First-principles data

cubic Sr2Sb2O7 in Fd-3m | HSE06 | computed band gap 0.00 eV [measured: Sr2Sb2O7 (orthorhombic, Imma): band gap 4.3 eV (powder, UV-vis diffuse reflectance)]
NaLiHfZr3N6 in P3112, (2-1-13) surface | r2SCAN | surface energy 1.37 J/m²
monoclinic AlMgLaLiN3 in C2/m | HSE06 | formation energy -1.05 eV per atom
monoclinic Sn4RhSm4 in C2/m | r2SCAN | shear modulus 37 GPa | Young's modulus 96 GPa